crystal & space group & case & method & remark & result & lab value \\
\hline
Cu$_8$InGa$_7$O$_{16}$ & P1 & gap: HSE06, wavelength: 589, thickness: 500 & r2SCAN with independent particles and HSE06's gap, where absorption reaches 1 per μm & - & optical absorption edge taken at α = 1 μm⁻¹ 1.08 eV & - \\
YIr$_3$Ga$_2$ & P6/mmm & - & r2SCAN & - & net magnetization 0.00 μB per atom & - \\
Nb3Be2B2 & Immm & - & PBEsol & - & G 188 GPa; Young's modulus E 445 GPa & - \\
Ni$_7$InSi$_{16}$ & Fm$\bar{3}$m & - & r2SCAN & - & atomic volume 14.1 Å^3/atom & - \\
KSrBiHfO$_6$ & F$\bar{4}$3m & (210) slab & r2SCAN & may be polar & surface energy γ 1.29 J/m^2 & - \\
antiperovskite Ca$_3$SnO & Pm$\bar{3}$m & B replacing O (BO) & r2SCAN, against HSE06's band edges & - & acceptor level above the VBM 0.16 eV; trap depth of the deepest defect level, relative to the nearest band edge 0.16 eV & - \\
Gd$_2$Tl$_3$Sn$_3$ & Pmmm & - & r2SCAN & - & atomic volume 26.6 Å^3/atom & - \\
TiS2 & R-3m & interstitial Fe & the study of a defect (r2SCAN+rVV10, against HSE06's band edges) & - & ΔH$_f$ of the defect at E$_F$ = E$_{VBM}$ + E$_g$/2 in its most favorable growth limit 0.71 eV; ΔE$_f$ of the interstitial (E$_F$ at mid-gap, μ of the pure element) -0.60 eV & - \\
hexagonal Pd$_2$Ge & - & (11$\bar{2}$1) slab & RPBE & - & DFT-RPBE adsorption energy E$_{ads}$ of H -0.318 eV; ΔE$_{ads}$(CO) at the RPBE level -1.12 eV; DFT-RPBE adsorption energy of atomic hydrogen minus that of CO 0.81 eV & - \\
LaRh$_2$B$_2$N & I4/mmm & - & r2SCAN & - & G 87 GPa; Young's modulus E 228 GPa & - \\
MgZrO3 & R3c & - & a search for surface states (r2SCAN) & may differ on a face or cut of like energy & surface band gap (semilocal DFT) 4.53 eV & - \\
Ba$_2$La$_2$Se$_5$ & Cmcm & - & a fit to the RPA's screening (on r2SCAN's bands) & - & reciprocal screening length 1.19 Å⁻¹ & - \\
Zn2SnGeN4 & Pmn21 & - & r2SCAN & - & splitting between the lowest and next conduction bands at the conduction band minimum 2.25 eV; smallest energy separation to the next band among states near the valence band maximum 0.11 eV; hole effective mass in the lightest direction 0.38 m_e; effective hole mass m$_h$* along the direction of largest mass 2.88 m_e; abs(E$_v$↑ − E$_v$↓) 0.00 eV; vertical energy spacing from the valence band edge to the next band below 0.20 eV & - \\
Fe6Ge5 & C2/m & (100) surface & r2SCAN & perhaps lowered by a distortion & surface energy γ 1.24 J/m^2 & - \\
LiHf$_3$N$_4$ & Pm$\bar{3}$m & (110) slab & r2SCAN & - & E$_{vac}$ − E$_F$ 2.80 eV & - \\
Ru & Fm-3m & - & r2SCAN & - & G 197 GPa; Young's modulus E 494 GPa & Ru (P63/mmc): shear modulus 172.6 GPa, Young's modulus 475.8 GPa (single crystal, Hill average of measured single-crystal constants) \\
LiCeZnAs$_2$ & P3m1 & - & r2SCAN+rVV10 & the magnetic order is undecided & largest atomic magnetic moment 1.01 Bohr magnetons; saturation magnetisation μ_0M_s 0.00 T; magnetic energy difference ΔE = E$_{other}$ − E$_{FM}$ (lowest-energy other order) -1 meV per magnetic atom & - \\
CoSiO3 & Pbca & - & HSE06 & - & largest atomic magnetic moment 2.64 Bohr magnetons; saturation magnetisation μ_0M_s 0.00 T; magnetic energy difference ΔE = E$_{other}$ − E$_{FM}$ (lowest-energy other order) -2 meV per magnetic atom & - \\
Cd$_4$BeTe$_5$ & R3m & - & r2SCAN+rVV10 & - & enthalpy of formation -0.45 eV atom⁻¹ & - \\
ilmenite NaBiO$_3$ & R$\bar{3}$ & - & r2SCAN & - & splitting between the lowest and next conduction bands at the conduction band minimum 2.32 eV; smallest energy separation to the next band among states near the valence band maximum 0.00 eV; hole effective mass in the lightest direction 11.09 m_e; effective hole mass m$_h$* along the direction of largest mass 17.45 m_e; abs(E$_v$↑ − E$_v$↓) 0.00 eV; vertical energy spacing from the valence band edge to the next band below 0.12 eV & - \\
Sn$_4$(CO$_3$)Cl$_6$·H$_2$O & P2$_1$/m & - & r2SCAN+rVV10 & - & crystallographic density D$_x$ 3.93 g/cm3; decomposition energy (negative if stable) 72 meV/atom; cohesive energy (E$_{coh}$) 3.93 eV atom⁻¹ & - \\
Ba$_4$BiFeO$_8$ & Cmmm & - & r2SCAN & - & largest atomic magnetic moment 3.74 Bohr magnetons; saturation magnetisation μ_0M_s 0.00 T; magnetic energy difference ΔE = E$_{other}$ − E$_{FM}$ (lowest-energy other order) -91 meV per magnetic atom & - \\
GdMo$_{16}$O$_{44}$ & R$\bar{3}$ & neutral missing O atom (VO), μ_O at the O-rich limit & r2SCAN & - & defect formation energy 4.40 eV & - \\
TaMnGe & P$\bar{6}$2m & - & r2SCAN & the magnetic order is undecided & largest atomic magnetic moment 3.02 Bohr magnetons; saturation magnetisation μ_0M_s 0.21 T; magnitude of the spin polarization at the Fermi level 22 %; magnetic energy difference ΔE = E$_{other}$ − E$_{FM}$ (lowest-energy other order) -71 meV per magnetic atom & - \\